DFT results

| crystal | space group | case | functional | remark | cell volume per atom [Å^3/atom] | expt. |
|---|---|---|---|---|---|---|
| monoclinic MgPbBr4 | P2/m | - | rVV10 | - | 31.2 | - |
| tetragonal MgPtCu2 | P4/mmm | - | TM | - | 13.3 | - |
| tetragonal YCuSn | P4/nmm | - | DFT-LDA | - | 20.6 | - |
| tetragonal SrZnPt2Sn | I-4m2 | - | DFT (PBEsol) | - | 21.0 | - |
| Si3C | Imm2 | - | GFN1-xTB (tight binding) | - | 16.2 | - |
| pyrochlore Sc2Si2O7 | Fd-3m | (111) in-plane biaxial strain of -3% | MACE-MPA-0 (machine-learned potential) | - | 9.1 | unstrained Sc2Si2O7 (C2/m): volume 11.47 Å³/atom (diffraction) |
| orthorhombic BaSrCaFeO5 | Imm2 | under 2 GPa | DFT (r2SCAN) | doubtful | 13.9 | - |
| trigonal BaLuO6Br | P312 | under 9 GPa | SevenNet-l3i5 (machine-learned potential) | - | 14.9 | - |
| orthorhombic La2PtCu3 | Pmm2 | - | hybrid DFT (HSE06) | - | 21.5 | - |
| tetragonal Zr2TaRh | P4/mmm | - | LAK | - | 19.9 | - |
| orthorhombic AlYGaSn | Pmmm | - | DFT (r2SCAN) | - | 21.4 | - |
| cubic Ni2AuSn | Fm-3m | - | DFT (r2SCAN) | - | 14.4 | - |
| monoclinic HfTa3Rh4 | Cm | (001) in-plane biaxial strain of -0.8% | DFT (PBEsol) | - | 15.8 | - |
| tetragonal NbRuCo2 | P4/mmm | - | PET-MAD-S 1.6 (machine-learned potential) | - | 12.7 | - |
| Ag3Ga | Pm-3m | - | PBEsol+SOC | - | 16.4 | - |
| BeHgZn2Te4 | P-4m2 | - | DFT (r2SCAN) | - | 28.6 | - |
| Li4ZnAs2 | R-3m | - | DFT (r2SCAN) | - | 19.7 | - |
| monoclinic BiPTe2Br2 | Pm | - | PET-OMat-S+D3(BJ) (machine-learned potential) | - | 30.6 | - |
| B1 AlN | - | (001) in-plane biaxial strain of -1.2% | DFT (PBEsol) | - | 8.1 | unstrained AlN (P63mc): volume 10.43 Å³/atom (diffraction) |
| trigonal Pb2HgZn3O6 | P3m1 | - | MACE-MPA-0 (machine-learned potential) | - | 16.3 | - |
| monoclinic PbSn4Te5 | C2/m | - | DFT (r2SCAN) | - | 32.8 | - |
| monoclinic NaIn2Cl3 | C2/m | - | PET-OMat-S (machine-learned potential) | - | 30.0 | - |
| monoclinic In4NP2As | Pm | - | DFT (PBEsol) | - | 23.1 | - |
| orthorhombic Cl3F | Cmc21 | - | PBEsol+D3 | - | 21.2 | - |
| orthorhombic AlB2PAs2 | Imm2 | +3.6% [010] uniaxial strain | DFT (r2SCAN) | - | 16.1 | - |
| trigonal SnW4S3Se7 | P3m1 | - | vdW-DF-cx | - | 20.2 | - |
| hexagonal TaReSi | P-62m | - | DFT (PBEsol) | - | 14.6 | - |
| In2SnS | I-42d | +1.5% biaxial strain in the (001) plane | PET-OMat-S (machine-learned potential) | - | 32.7 | - |
| tetragonal ZrTi2Pd | P4/mmm | - | MS-B86bl | - | 17.8 | - |
| orthorhombic YAlO3 | Pnma | - | DFT (r2SCAN) | - | 10.2 | YAlO3 (P63/mmc): volume 12.34 Å³/atom (diffraction) |
| tetragonal Ga2AlN3 | I-4m2 | - | LAK | - | 11.3 | - |
| triclinic CsVOBrCl3 | P1 | - | OFR2 | - | 27.1 | - |